First-principles data

Calculations on iron metagermanate (FeGeO3) in No. 15 ((001)-plane biaxial strain: +1.5%) with DFT-PBE yield a lattice constant a of 10.66 Å, a lattice constant b of 9.227 Å, a lattice constant c of 5.441 Å, a density of 4.686 g/cm³, a mean distance to the nearest neighbour of 1.824 Å and a shortest distance from Fe to its first shell of neighbours of 1.945 Å. As measured, FeGeO3 (C2/c) has a = 9.787, b = 9.132, c = 5.195 Å (powder, X-ray diffraction, on the paper's own axes).

With DFT-r2SCAN, we obtain for indium copper oxide (In3Cu5O4) in No. 5 ((001)-plane biaxial strain: +1%) a lattice constant a of 6.193 Å, a lattice constant b of 7.423 Å, a lattice constant c of 8.747 Å, a density of 6.040 g/cm³, a mean distance to the nearest neighbour of 1.950 Å and a shortest distance from O to its first shell of neighbours of 1.815 Å.

With DFT-r2SCAN, we obtain for CuPt-type GaAs0.5Sb0.5 a lattice constant a of 4.178 Å, a lattice constant c of 20.48 Å, a density of 5.408 g/cm³, a mean distance to the nearest neighbour of 2.508 Å, a shortest distance from As to its first shell of neighbours of 2.454 Å and a longest distance from As to its first shell of neighbours of 2.529 Å.

Calculations on Si2N2O in Cmc21 with DFT-PBE yield a lattice constant a of 8.966 Å, a lattice constant b of 5.548 Å, a lattice constant c of 4.896 Å, a density of 2.733 g/cm³ and a mean distance to the nearest neighbour of 1.677 Å. When Si2N2O (Cmc21) is measured, a = 8.891, b = 5.478, c = 4.83 Å (diffraction, on the paper's own axes) and the density is 2.81 g/cm³ (orthorhombic, theoretical (full) density).

With PBE+D3(BJ), we obtain for ordered WS0.75Se1.25 in No. 156 a lattice constant a of 3.229 Å, a lattice constant c of 25.07 Å, a density of 8.997 g/cm³, a mean distance to the nearest neighbour of 2.482 Å, a shortest distance from Se to its first shell of neighbours of 2.525 Å and a longest distance from Se to its first shell of neighbours of 2.532 Å.

With DFT-PBEsol, we obtain for intermetallic PtPdZn2 in No. 47 a lattice constant a of 2.845 Å, a lattice constant b of 3.421 Å, a lattice constant c of 5.695 Å, a density of 12.95 g/cm³, a mean distance to the nearest neighbour of 2.641 Å and a shortest distance from Pt to its first shell of neighbours of 2.642 Å.

Calculations on CuInO2 in P3m1 (-1.5% biaxial strain in the (0001) plane) with DFT-PBE yield a lattice constant a of 3.424 Å, a lattice constant c of 5.590 Å, a density of 6.154 g/cm³, a mean distance to the nearest neighbour of 2.072 Å, a shortest distance from Cu to its first shell of neighbours of 2.011 Å and a longest distance from Cu to its first shell of neighbours of 2.280 Å.

With rVV10, we obtain for zirconium molybdenum telluride (ZrMo3Te8) in No. 6 (+1.2% uniaxial deformation along [001]) a lattice constant a of 6.633 Å, a lattice constant b of 3.573 Å, a lattice constant c of 13.91 Å, a density of 7.069 g/cm³, a mean distance to the nearest neighbour of 2.806 Å and a shortest distance from Mo to its first shell of neighbours of 2.742 Å.

Calculations on cobalt nickel silicide (CoNi2Si6) in No. 71 ((001)-plane biaxial strain: -1%) with DFT (LDA) yield a lattice constant a of 3.722 Å, a lattice constant b of 5.269 Å, a lattice constant c of 11.35 Å, a density of 5.147 g/cm³, a mean distance to the nearest neighbour of 2.282 Å and a shortest distance from Co to its first shell of neighbours of 2.277 Å.

With DFT-PBEsol, we obtain for zinc oxide (ZnO) a lattice constant a of 3.230 Å, a lattice constant c of 5.215 Å, a density of 5.737 g/cm³, a mean distance to the nearest neighbour of 1.969 Å, a shortest distance from O to its first shell of neighbours of 1.969 Å and a longest distance from O to its first shell of neighbours of 1.976 Å. In the lab, ZnO (P63mc) shows a = 3.25, c = 5.2 Å and a density of 5.6 g/cm³ (zincite, synthetic).

With DFT-PBEsol, we obtain for a 2D form of Ga2SbAsSe3Te3 a lattice constant a of 4.040 Å, a lattice constant b of 6.872 Å, a mean distance to the nearest neighbour of 2.543 Å and a height between the outermost atoms of 7.009 Å.

With DFT-PBE, we obtain for Ho2NiB6P4 in No. 55 a lattice constant a of 5.568 Å, a lattice constant b of 11.00 Å and a lattice constant c of 6.017 Å.

Calculations on SrBiFeMnO6 in No. 146 with DFT-PBE yield a lattice constant a of 5.561 Å, a lattice constant c of 13.51 Å, a density of 6.929 g/cm³ and a mean distance to the nearest neighbour of 2.051 Å.

Calculations on ordered RuGe0.75Si0.25 in No. 146 with DFT-r2SCAN yield a lattice constant a of 6.849 Å, a lattice constant c of 8.277 Å, a density of 9.634 g/cm³, a mean distance to the nearest neighbour of 2.425 Å, a shortest distance from Ge to its first shell of neighbours of 2.442 Å and a longest distance from Ge to its first shell of neighbours of 3.031 Å.

With DFT-r2SCAN, we obtain for magnesium zinc selenide (MgZn2Se3) in No. 44 a lattice constant a of 4.064 Å, a lattice constant b of 12.21 Å, a lattice constant c of 5.769 Å, a density of 4.547 g/cm³, a mean distance to the nearest neighbour of 2.471 Å and a shortest distance from Se to its first shell of neighbours of 2.455 Å.

Calculations on intermetallic TiW3 in No. 12 (+1% uniaxial deformation along [010]) with DFT-r2SCAN yield a lattice constant a of 9.498 Å, a lattice constant b of 4.513 Å, a lattice constant c of 6.328 Å, a density of 15.58 g/cm³, a mean distance to the nearest neighbour of 2.711 Å and a shortest distance from W to its first shell of neighbours of 2.688 Å.

With DFT-PBEsol, we obtain for calcium mercury antimonide (CaHg2Sb2) in No. 139 (pressure: 4 GPa) a lattice constant a of 4.174 Å, a lattice constant c of 14.61 Å, a density of 8.933 g/cm³ and a mean distance to the nearest neighbour of 2.997 Å.

Calculations on Ga3NPAs in Cm with DFT-PBEsol yield a lattice constant a of 12.22 Å, a lattice constant b of 3.674 Å, a lattice constant c of 5.150 Å, a density of 5.210 g/cm³, a mean distance to the nearest neighbour of 2.113 Å and a β of the conventional cell of 114.9 °.

Calculations on ordered In0.5Ga0.5P in No. 156 with DFT-PBEsol yield a lattice constant a of 3.987 Å, a lattice constant c of 6.594 Å, a density of 4.509 g/cm³ and a mean distance to the nearest neighbour of 2.406 Å.

Calculations on Ca3Ag3SbPAs in No. 174 ((0001)-plane biaxial strain: +1%) with DFT-PBEsol yield a lattice constant a of 7.229 Å, a lattice constant c of 4.271 Å, a density of 5.768 g/cm³, a mean distance to the nearest neighbour of 2.810 Å, a shortest distance from Sb to its first shell of neighbours of 2.824 Å and a longest distance from Sb to its first shell of neighbours of 3.123 Å.

With DFT-PBE, we obtain for intermetallic Au2Ni3Sn2 in No. 8 (-0.8% uniaxial deformation along [010]) a lattice constant a of 11.76 Å, a lattice constant b of 4.040 Å, a lattice constant c of 5.352 Å, a density of 11.30 g/cm³, a mean distance to the nearest neighbour of 2.553 Å and a shortest distance from Ni to its first shell of neighbours of 2.460 Å.

Calculations on WO3 in Pm-3m with DFT (LDA) (remark: doubtful) yield a lattice constant a of 3.764 Å. Experiment gives it a = 3.772 Å (powder).

Calculations on ordered ZnSe0.2Te0.8 in No. 44 ((001)-plane biaxial strain: +0.75%) with DFT-r2SCAN yield a lattice constant a of 4.296 Å, a lattice constant b of 21.48 Å, a lattice constant c of 5.960 Å, a density of 5.534 g/cm³, a mean distance to the nearest neighbour of 2.578 Å and a shortest distance from Zn to its first shell of neighbours of 2.475 Å.

With DFT-PBE, we obtain for intermetallic TmTbFe17 in No. 160 a lattice constant a of 8.412 Å and a lattice constant c of 12.38 Å.

Calculations on ZrHf3C3Sn in No. 156 (pressure: 6 GPa) with DFT-PBEsol yield a lattice constant a of 3.649 Å, a lattice constant c of 11.36 Å, a density of 9.909 g/cm³ and a mean distance to the nearest neighbour of 2.230 Å.

With DFT-PBE, we obtain for intermetallic CuAl3 in No. 166 a lattice constant a of 2.832 Å, a lattice constant c of 26.16 Å, a density of 3.961 g/cm³, a mean distance to the nearest neighbour of 2.664 Å, a shortest distance from Cu to its first shell of neighbours of 2.608 Å and a longest distance from Cu to its first shell of neighbours of 2.832 Å.

Calculations on iron tantalum sulfide (FeTaS4) in No. 187 ((0001)-plane biaxial strain: -3%) with PBE+D3(BJ) yield a lattice constant a of 3.135 Å, a lattice constant c of 11.60 Å, a density of 6.136 g/cm³, a mean distance to the nearest neighbour of 2.347 Å, a shortest distance from Ta to its first shell of neighbours of 2.433 Å and a longest distance from Ta to its first shell of neighbours of 2.433 Å.

Calculations on intermetallic Au3PdSn4 in No. 10 (-1% uniaxial deformation along [100]) with DFT-PBE yield a lattice constant a of 5.642 Å, a lattice constant b of 4.328 Å, a lattice constant c of 7.502 Å, a density of 10.63 g/cm³, a mean distance to the nearest neighbour of 2.811 Å and a shortest distance from Au to its first shell of neighbours of 2.821 Å.

With DFT-PBEsol, we obtain for sodium magnesium arsenide (NaMgAs) in No. 129 ((001)-plane biaxial strain: -2.25%) a lattice constant a of 4.283 Å, a lattice constant c of 7.222 Å, a density of 3.064 g/cm³, a mean distance to the nearest neighbour of 2.774 Å, a shortest distance from Na to its first shell of neighbours of 2.985 Å and a longest distance from Na to its first shell of neighbours of 3.594 Å. As measured, unstrained NaMgAs (P4/nmm) has a = 4.417, c = 7.13 Å (diffraction).

Calculations on α-cristobalite GeO2 in P41212 (-2.4% biaxial strain in the (001) plane) with DFT-PBE yield a lattice constant a of 4.956 Å, a lattice constant c of 7.406 Å, a density of 3.820 g/cm³, a mean distance to the nearest neighbour of 1.781 Å, a shortest distance from Ge to its first shell of neighbours of 1.781 Å and a longest distance from Ge to its first shell of neighbours of 1.783 Å. Experimentally, unstrained GeO2 (phase not stated) has a density of 4.228 g/cm³ (298 K). Experimentally, unstrained GeO2 (α-cristobalite type, P41212) has a = 4.99, c = 7.06 Å.

Calculations on zirconium tungsten carbide (ZrWC2) in No. 187 with DFT-PBEsol yield a lattice constant a of 3.034 Å, a lattice constant c of 5.781 Å, a density of 10.77 g/cm³, a mean distance to the nearest neighbour of 2.231 Å, a shortest distance from Zr to its first shell of neighbours of 2.359 Å and a longest distance from Zr to its first shell of neighbours of 2.359 Å.

With PBE+U, we obtain for barium nickel molybdenum oxide (Ba3Ni2MoO9) in No. 194 a lattice constant a of 5.707 Å and a lattice constant c of 14.33 Å.